When MnCoPtNi5 (space group Pmmm) (-1% biaxial strain in the (001) plane) is calculated with DFT (PBE), the volume is 11.7 Å³ per atom.

Experiment gives unstrained NbCrN (P4/nmm) a volume of 11.36 Å³/atom (diffraction). We ran DFT (PBE) on Z phase (NbCrN) ((001)-plane biaxial strain: -1%) and found that its volume is 11.1 Å³ per atom.

In the lab, BaTiO3 (P63/mmc) shows a volume of 13.21 Å³/atom (296 K, diffraction). When hexagonal BaTiO3 is calculated with PET-OMAD-S (machine-learned potential), the volume is 13.0 Å³ per atom.

When ordered H2Mg0.5Zn0.5O2 (space group C2/m) is calculated with LDA+U, the volume is 7.4 Å³ per atom.

When Rb4PCl (space group P-6m2) (at 0.5 GPa) is calculated with revPBE, the volume is 39.1 Å³ per atom.

We ran DFT (PBE) on KLaHf2O6 (space group Amm2) and found that its volume is 14.1 Å³ per atom.

As measured, GeHfO4 (I41/a) has a volume of 10.34 Å³/atom (diffraction). When GeHfO4 (space group F-43m) is calculated with DFT (PBEsol), the volume is 25.1 Å³ per atom.

We ran SevenNet-0 (machine-learned potential) on Rb2WCl3I3 (space group R3m) and found that its volume is 38.8 Å³ per atom.

We ran DFT (PBEsol) on cubic CsSnBr3 and found that its volume is 38.1 Å³ per atom.

When Sr2FeWO6 (P21/c) is measured, the volume is 12.57 Å³/atom (diffraction). When Sr2FeWO6 (space group P21/c) is calculated with PBE+U, the volume is 13.2 Å³ per atom.

When Pb2MgSe2Te (space group P-3m1) is calculated with vdW-DF-C09, the volume is 27.9 Å³ per atom.

Experimentally, unstrained Si2N2O (Cmc21) has a volume of 11.81 Å³/atom (diffraction). When sinoite (Si2N2O) ((001)-plane biaxial strain: -3%) is calculated with DFT-LDA, the volume is 11.1 Å³ per atom.

When Ba2MnNiO6 (space group P4/mmm) (+0.5% uniaxial strain parallel to [110]) is calculated with DFT (PBE), the volume is 12.5 Å³ per atom.

In experiments on Al (Fm-3m), the volume is 16.60 Å³/atom (diffraction). When Al (space group Fm-3m) is calculated with DFT-LDA, the volume is 15.9 Å³ per atom.

We ran r2SCAN meta-GGA on Li2AgAu (space group Fm-3m) and found that its volume is 15.1 Å³ per atom.

When TaPtAs2I2 (space group Pm) is calculated with DFT-LDA, the volume is 24.4 Å³ per atom.

We ran EAM (force field) on CoAgAl (space group P3m1) ((0001)-plane biaxial strain: +1.6%) and found that its volume is 15.2 Å³ per atom.

We ran LDA+SOC on ordered Hf0.5Zr0.5SSe (space group P3m1) ((0001)-plane biaxial strain: +2.4%) and found that its volume is 23.0 Å³ per atom.

When Mn3Co6Al2Sb (space group P-3m1) is calculated with PET-OMat-S (machine-learned potential), the volume is 12.2 Å³ per atom.

We ran r2SCAN meta-GGA on fcc Pm and found that its volume is 34.5 Å³ per atom.

When SnGe2O6 (space group C222) is calculated with rigid-ion Morse (force field), the volume is 19.2 Å³ per atom.

We ran DFT (PBEsol) on ordered Cd0.1Zn0.9 (space group Amm2) and found that its volume is 14.7 Å³ per atom.

When InGa2As3 (space group P3m1) is calculated with DFT (PBEsol), the volume is 24.6 Å³ per atom.

When CsW2N6 (space group Fd-3m) is calculated with DFT (PBE), the volume is 17.2 Å³ per atom.

We ran PET-OMat-S (machine-learned potential) on ordered Mg0.5Zn0.5PbTe2 (space group Pm) (at 3 GPa) and found that its volume is 28.4 Å³ per atom.

When Zn2PbSn (space group Pm) ((001)-plane biaxial strain: -1%) is calculated with optB86b-vdW, the volume is 22.2 Å³ per atom.

When CoCu3Al8 (space group C2) ((001)-plane biaxial strain: +1%) is calculated with DFT (PBEsol), the volume is 14.3 Å³ per atom.

As measured, ZnN2H4Te (P21) has a volume of 13.15 Å³/atom (293 K, diffraction). When ZnN2H4Te (space group P21) is calculated with DFT-LDA, the volume is 12.1 Å³ per atom.

We ran DFT (PBE) on DyMnAl3 (space group P4/mmm) and found that its volume is 17.8 Å³ per atom.

When Nb5C2N3 (space group R-3m) is calculated with MACE-MPA-0 (machine-learned potential), the volume is 11.2 Å³ per atom.

Measurements on Fe (Im-3m) find a volume of 11.76 Å³/atom (298 K, diffraction). We ran MACE-MPA-0 (machine-learned potential) on bcc Fe and found that its volume is 11.9 Å³ per atom.

We ran DFT (PBE) on Ru2PtNi (space group P2/m) and found that its volume is 13.6 Å³ per atom.